When CoPdGeSi (space group Pm, No. 6) is calculated with PET-OMat-S (machine-learned potential), the E_f is -0.4 eV atom⁻¹.
When W₃Ta₃PtAg (space group Pmmm, No. 47) is calculated with GGA-PBEsol, the E_f is 0.1 eV atom⁻¹.
We ran GGA-PBE on TiCo₂NiSi₂ (space group Pmn2₁, No. 31) and found that its E_f is -0.6 eV atom⁻¹.
We ran PBE+U on CaMnO₃ (space group Pnma, No. 62) and found that its E_f is -2.5 eV atom⁻¹. Experimentally, it has a formation enthalpy of -1238 kJ/mol (powder).
When HfVSe4 (space group Cmmm) is calculated with PET-OMat-S (machine-learned potential), the E_f is -0.8 eV atom⁻¹.
We ran r²SCAN on HfNbTi₂O₈ (space group Pmmm, No. 47) and found that its E_f is -3.3 eV atom⁻¹.
We ran GGA-PBE on Hg₂B (space group P4₂/mnm, No. 136) and found that its E_f is 0.8 eV atom⁻¹.
When ScInN₂ (space group R3̄m, No. 166) is calculated with rev-vdW-DF2 (remark: doubtful: it includes the strain energy of another functional's geometry), the E_f is -1.0 eV atom⁻¹.